Li(H2SeO3)(HSeO3) (Pc): calculated and measured properties

Volume. Calculations give 11.07 Å³/atom with MS2, 10.82 Å³/atom with DFT (r2SCAN), 10.74 Å³/atom with r2SCANh, 10.77 Å³/atom with rev-vdW-DF2, 10.8 Å³/atom with revPBE+D3, 10.55 Å³/atom with r2SCAN+D4, 9.75 Å³/atom with DFT-LDA, 11.51 Å³/atom with PBE0, 11.47 Å³/atom with hybrid DFT (HSE06), 10.44 Å³/atom with HSE06+D3, 10.6 Å³/atom with DFT (PBEsol), 11.2 Å³/atom with AM05, 10.79 Å³/atom with PBE+D3 and 11.92 Å³/atom with DFT (PBE). Measurements give 10.77 Å³/atom (diffraction) and 10.82 Å³/atom (diffraction).

Static dielectric constant. Calculations give 7.1 with DFT (r2SCAN). In the lab it is 12.9 (298 K, component 22).

Band gap. Calculations give 6.00 eV with hybrid DFT (HSE06), 9.07 eV with CAM-B3LYP, on the r2SCAN structure, 4.80 eV with DFT (r2SCAN), 4.72 eV with SCAN, 4.79 eV with LAK, 4.29 eV with DFT (PBE), 5.63 eV with r2SCANh, on the r2SCAN structure, 4.21 eV with rev-vdW-DF2, 4.33 eV with revPBE+D3, 4.39 eV with DFT-LDA, 3.68 eV with r2SCAN's gap plus its shift to 300 K, by r2SCAN's harmonic phonons, and in part a learned potential's expansion of a structure that it relaxed and DFT didn't, on the r2SCAN structure, 4.33 eV with DFT (PBEsol), 7.01 eV with G0W0@PBE, on the r2SCAN structure and 4.79 eV with r2SCAN with spin-orbit coupling, on the r2SCAN structure. Measurements give 4.9 eV (optical gap, single crystal, 298 K, approximate value, optical absorption edge).

Polarization. Calculations give 20 μC/cm² with DFT (r2SCAN). Experiment gives 15 μC/cm² (spontaneous polarisation, saturation value, along polar axis).

Density. Calculations give 3.38 g/cm³ with DFT (r2SCAN). Experiment gives 3.391 g/cm³.

Formation energy. Calculations give -1.127 eV/atom with r2SCAN+D3, -1.123 eV/atom with HSEsol, -1.055 eV/atom with PBE0, -1.053 eV/atom with DFT (PBE), -1.335 eV/atom with DFT-LDA, -1.109 eV/atom with rev-vdW-DF2, -1.052 eV/atom with hybrid DFT (HSE06), -1.139 eV/atom with r2SCAN+rVV10, -1.137 eV/atom with optB88-vdW, -1.099 eV/atom with DFT (r2SCAN), -1.126 eV/atom with rVV10, -1.055 eV/atom with MS2, -1.118 eV/atom with optB86b-vdW and -1.134 eV/atom with DFT (PBEsol). Experiment gives -1371.7 kJ/mol, or -1.1847 eV/atom (formation enthalpy, single crystal, 298.15 K, solution calorimetry).